DFT results

Crystal	Symmetry	Case	Method	Remark	Result	lab value
amorphous InGaZnO4	-	Zn atom (bonded to 4 O at 1.94 to 2.02 Å), defect-free, quenched sample 5	LAK on r²SCAN geometries	such values missed their lab check; a learned potential made the glass; the sign means little, as η is near 1	quadrupole coupling C_Q of ⁶⁷Zn -18.5 MHz	-
*MoCl<sub>5</sub> → *MoCl<sub>4</sub> + *Cl on CH<sub>3</sub>*-precovered Mo(110), 7.1 CH<sub>3</sub>* nm⁻²	-	1.12 nm² surface supercell	optB88-vdW//rev-vdW-DF2	the same calculation in rev-vdW-DF2 missed its lab check on clean surfaces' barriers; the layer rearranges into a higher form than its reference, and a lower one may exist	activation barrier from the adsorbed reactant 0.47 eV; energy of the transition state relative to the gas-phase reactant -1.51 eV	-
freestanding (111)-oriented Hf<sub>0.5</sub>Zr<sub>0.5</sub>O<sub>2</sub> thin film 5 cation layers thick, cut from the ferroelectric orthorhombic Pca2_1 phase	-	polar along c, Hf and Zr ordered in alternate layers, positive face carrying 1 extra OH⁻ and negative face 1 extra H⁺ per 45 Å²	one-shot HSE06 on r²SCAN+rVV10 orbitals and geometries	not checked against measurements; sensitive to the arrangement of H; the k-mesh can miss a band edge	ionisation energy (polarization's positive face) 7.34 eV; ionisation energy (polarization's negative face) 6.79 eV; electron affinity (polarization's positive face) 1.95 eV; electron affinity (polarization's negative face) 1.41 eV; computed band gap (counting any surface states) 5.38 eV	-
Mo(NH<sub>3</sub>)(CO)<sub>3</sub> on Mo/N-terminated β-Mo<sub>2</sub>N(001)	-	-	optB88-vdW//rev-vdW-DF2	the same calculation in rev-vdW-DF2 missed its lab check	formation energy (against Mo(s), CH4(g), H2O(g), NH3(g) and H2(g)) 2.17 eV	-
wurtzite ZnO	P6<sub>3</sub>mc, hexagonal	Ga substitutional on Zn paired with a Zn vacancy, charge 0, spin 1/2, about C1 symmetry, nucleus: Ga with 4 O at 1.80 to 1.90 Å, part of the defect, 4.77 Å from the atom with the most spin	r²SCAN on HSE06 geometries	the isotropic part lacks core polarization; in a test radical the isotropic part was over 25% off the all-electron value	isotropic ⁶⁹Ga hyperfine coupling a -1.68 MHz; axial ⁶⁹Ga hyperfine coupling b (A∥ = a + 2b) 0.07 MHz	-
polar orthorhombic (Pca21) ZrO<sub>2</sub> with Y on 6.25% of the cation sites and Ta on 6.25% of the cation sites	-	σ = 0, single SQS configuration, Zr<sub>28</sub>Y<sub>2</sub>Ta<sub>2</sub>O<sub>64</sub>	LDA	not checked against measurements	mean optical permittivity 5.49	-
reaction cyclo[C(CH2CH3)(Si)CHCHCHCH]* → (EtCp)* + Si* on Si-terminated NiSi2(111)	-	-	rev-vdW-DF2	-	C-Si distance in the transition state (breaking bond) 2.19 Å; magnitude of the transition state's imaginary frequency (rigid slab) 133 cm-1; net Bader charge on the adsorbate in the transition state -0.27 e; zero-point correction to the forward barrier -0.05 eV	-
HI(a) → H(a) + I(a) on the (111) face of rhodium precovered with iodine at 6.0 atoms/nm²	-	1.01 nm² surface supercell	harmonic transition-state theory on rev-vdW-DF2	this method missed its lab check on clean surfaces' barriers; any barrier to entering the layer is left out; the saddle is mainly another motion than the bond's breaking	log10 of the reaction probability per collision from the gas (300 °C, if the layer doesn't block it) 0.0	-
clean Si(001)-2×1	-	reaction BH3(g) → BH2* + H* (dissociative adsorption; BH2 goes to the Sb atom and H to the Si atom) at the two atoms of one dimer (bare Si and bare Sb), 2.36 nm² cell	r²SCAN+rVV10	the adsorbed state is at another site	zero-point correction to the activation barrier (from the adsorbed state) -0.07 eV; zero-point correction to the adsorption energy before reaction 0.09 eV	-
4H-SiC(0001) surface with one OH bonded to each topmost Si atom	-	Cl atom (in Cl3Hf; bonded to Hf; one of 3 alike) of the adsorbed product of the step O-H* + HfCl4 → O-HfCl3* + HCl, surface concentration Γ = 1.02 nm⁻²	HSE06 ΔSCF on r²SCAN+rVV10 geometries	not checked against measurements; an idealized termination; the product may have lower forms	core-level Cl 2p3/2 binding-energy shift (relative to Cl bonded to Hf in gaseous HfCl4) -2.86 eV	-
wurtzite AlN with Sc on 8.33% of the cation sites	-	(0001) film at 0% biaxial strain, one quasi-random Al44Sc4N48 cell	LDA	not checked against measurements	longitudinal sound speed along c at open circuit 10.26 km/s	-
a 4-atom Ni cluster on Ru(0001), with a quarter layer of O in hcp hollows (2×2)	-	lowest flat-lying form	r²SCAN+rVV10	the program warned about an electronic state; the slab's magnetism may be an artefact	shortest Ni-Ni distance within the cluster 2.33 Å; shortest distance to a surface O atom 1.92 Å; net Bader charge on the cluster 0.85 e; net Hirshfeld spin moment on the cluster 3.1 μB; adhesion energy against the free cluster frozen in this shape (positive if bound) 9.33 eV	-
gas-phase dissociation SiCl2(thf) → SiCl2 + THF	-	thf: tetrahydrofuran	ωB97M-V//ωB97X-D3(BJ)	not checked against measurements	bond dissociation energy at 0 K 0.81 eV	-
fluorinated β-Ga<sub>2</sub>O<sub>3</sub>(010), θ(F) = 11.6 nm⁻²	-	reaction Ga* + 3 F* + 2 Hacnac(g) → Ga vacancy + GaF(acnac)2(g) + 2 HF(g) (acnac = 4-iminopent-2-en-2-olate) at a top Ga atom (originally bonded to 3 F and 2 O), surface unit cell of 1.37 nm²	RPBE//r²SCAN+rVV10	r2SCAN+rVV10 missed its lab check on which materials etch; the surface is metastable, as it has a lower form	overall reaction energy per atom removed 1.70 eV	-
O vacancy in the vicinity of the a-In<sub>3</sub>GaZn<sub>2</sub>O<sub>8</sub>/a-Al<sub>2</sub>O<sub>3</sub> interface	-	a-Al<sub>2</sub>O<sub>3</sub> side of interface 1, d = 0.4 Å	HSE06	one site in one model; one charge is only metastable; this method missed its lab check	transition level above valence band of amorphous In3GaZn2O8 (+1/0) 2.82 eV	-
amorphous Si3N4 with 4.3 NH2 and 4.3 NH per nm²	-	C atom (in C9H10O2Ru; bonded to 2 H, C and Ru) of reacted RuCpEt(CO)2 (inserted into a surface Si-N bond), coverage 0.86 per nm²	r²SCAN+rVV10	one small patch, and a learned potential made the glass; the surface is metastable, as it has a lower form; other products may be lower	bond length C-H 1.09 Å; bond length C-C 1.52 Å; bond length C-Ru 2.14 Å; height above the adsorbate-free surface's top heavy atom 2.4 Å	-
an extra In atom in amorphous Al3O3N	-	charge +2, Fermi level at mid-gap, mean over cells' lowest sites	DD-PBE0 on r²SCAN geometries	not checked against measurements; a learned potential made the glass	solution energy (against a free In atom) -0.33 eV	-
gaseous Al(CH2Ph)Cl2	-	name: (benzyl)dichloroaluminium	r²SCAN-D4//ωB97X-D3(BJ)	-	adiabatic ionization energy 8.05 eV	-
IrSi	Pnma	(111) surface, outer planes as cut: Ir/Si2/Ir/Si at depths of 0.0/0.1/0.2/0.5 Å, axes: 5.6 × 3.3 × 6.3 Å	RPBE//rev-vdW-DF2	not checked against measurements	work function 4.73 eV	IrSi (Pnma): work function 5.08 eV (photoemission in UHV)
pristine (100) surface of TiN	-	reaction [C5H7O2]* + Ru(EtCp)2 → EtCp* + [C5H7O2]Ru(EtCp)* (Ru(EtCp)2 = bis(ethylcyclopentadienyl)ruthenium) at a full inhibitor layer of acetylacetone (enol) (bound by Hacac → C5H7O2* + ½ H2; 3.4 per nm²), less one molecule per cell,, 1.78 nm² surface unit cell	optB88-vdW//r²SCAN+rVV10	not checked against measurements; a structure isn't fully relaxed; from a constrained structure, not a true saddle	transition-state energy (relative to the separated reactants) 3.95 eV	-
H<sub>3</sub>O⁺-assisted cleavage of the Si–O bond by HF in water for the SiF<sub>3</sub>-OSi(OSiH<sub>3</sub>)<sub>3</sub> cluster model of SiO<sub>2</sub>	-	reactants plus 3 explicit H2O, preformed etchant complex conc. 1 M, associative mechanism	r²SCAN-D4/SMD//B3LYP-D4	this method missed its lab check; the change with temperature is unreliable	log10 of the Eyring rate per bond in s⁻¹ (80 °C, 1 mol/L of preassociated etchant) 3.7	-
SiO2 on 4H-SiC(11-20)	-	Si atom (bonded to 3 C at 1.84 to 1.85 Å; 2.0 Å from the defect's centre; 2.1 Å into the 4H-SiC from the interface) at a C vacancy (charge +2; 3.8 Å into the 4H-SiC from the interface) in a stack	r²SCAN ΔSCF on HSE06 geometries	atoms' shifts narrowly missed their lab check; one small model of the interface; the frozen core made Si's shifts 12% too large in test molecules	core-level Si 2p binding-energy shift (relative to the mean line inside the 4H-SiC without the defect) 1.07 eV	-
gas-phase dissociative electron attachment e⁻ + AlMe2(PH3) → AlMe2⁻ + PH3	-	-	B2GP-PLYP-D3(BJ)//ωB97X-D3(BJ)	not checked against measurements	thermochemical threshold energy at 0 K -0.40 eV	-
hydroxylated α-cristobalite SiO<sub>2</sub>(101) surface with a single-silanol density of 4.9 OH/nm²	-	etch step (*CH2)(*O)2SiF + CH3F(g) → (*O)2SiF2 + *CH2(CH3) (CH3F breaking the Si-C back bond; CH2 in place of one of the site's O neighbours), surface unit cell of 1.63 nm²	ωB97M-V//r²SCAN+rVV10	not checked against measurements; the product probably lies well above its usual form	reaction energy (from the separated reactants to the product) -1.02 eV	-
Cl-covered Si(001)-2×1, strained by −1.5% in its plane	-	reaction GeH4(g) + Cl* → H* + GeH3Cl(g) (exchange with a surface group; the two bonds swap partners) at a surface Si atom, 2.29 nm² cell	transition-state theory on HSE06-D3(BJ)//r²SCAN+rVV10	not checked against measurements	log10 of the rate of crossing the barrier in s⁻¹ (from the gas at 1 Torr, per free site, 400 °C) -8.4; log10 of the rate of crossing the barrier in s⁻¹ (from the gas at 1 Torr, per free site, 600 °C) -5.7; log10 of the rate of crossing the barrier in s⁻¹ (from the gas at 1 Torr, per free site, 800 °C) -4.0; log10 of the rate of crossing the barrier in s⁻¹ (from the gas at 1 Torr, per free site, 1000 °C) -2.8	-
gaseous SiF3(NMe2)	-	name: (dimethylamino)trifluorosilane	PBE0-D3(BJ)//ωB97X-D3(BJ)	not checked against measurements	vertical ionization energy 9.41 eV; adiabatic ionization energy 8.80 eV	-
aqueous SiF<sub>3</sub>-OSi(OH)<sub>3</sub> + HF<sub>2</sub>⁻ reaction (Si–O cleavage, SiO<sub>2</sub> cluster model)	-	3 extra explicit H2O, [etchant] = 1 M, associative pathway	B3LYP-D4/C-PCM	this method missed its lab check	Gibbs energy rise at 25 °C (between the two points that set ωB97M-V's barrier) 33.8 kJ/mol	-
bare (0001) face of cobalt	-	reaction Hf(NMe2)4 → Hf(NMe2)3* + NMe2* (Hf(NMe2)4 = tetrakis(dimethylamido)hafnium) at a full inhibitor layer of acetic acid (bound by AcOH → C2H3O2* + ½ H2; 6.8 per nm²), surface cell area 1.47 nm², p = 10 Pa	transition-state theory on optB88-vdW//r²SCAN+rVV10	not checked against measurements; a structure isn't fully relaxed; from a constrained structure, not a true saddle; the inhibitors move aside, over an unknown barrier; with estimated vibrations	log10 of the rate constant of the reaction from the adsorbed state in s⁻¹ (250 °C) -23.3	-
interstitial F in a stack of monoclinic HfO2(001) between TaC(001) electrodes	-	2.3 Å from the electrode's outer plane at interface 1, 7.5×10¹³ per cm²	PBEsol	one site in one model; not checked against measurements	formation energy at the electrode's Fermi level (against F2 molecules) -4.18 eV	-
Ge-for-Mo substitution in a freestanding 2H-phase MoS<sub>2</sub> monolayer	-	-	dielectric-dependent range-separated hybrid r²SCAN	such values missed their lab check	transition level above valence band (+1/0) 0.61 eV; transition level below conduction band (+1/0) 2.14 eV; transition level relative to the vacuum level (+1/0) -6.05 eV; transition level above valence band (0/-1) 1.45 eV; transition level below conduction band (0/-1) 1.30 eV; transition level relative to the vacuum level (0/-1) -5.21 eV	-
gaseous thiophene	-	C atom (bonded to H and 2 C; one of 2 alike), molecule in isolation	HSE06 ΔSCF on r²SCAN+rVV10 geometries	-	core-level C 1s binding energy (from the vacuum level, calibrated to one measured line) 290.49 eV; core-level C 1s binding-energy shift (relative to C bonded to 4 H in gaseous CH4) -0.35 eV	-
CH<sub>3</sub>NCH adsorbed on Al-terminated theta-CuAl<sub>2</sub>(001)	-	-	rev-vdW-DF2	-	net Bader charge on the adsorbate -1.84 e; work function change on adsorption (one adsorbate per 1.46 nm²) -0.12 eV; highest harmonic wavenumber of the adsorbate 2989 cm-1	-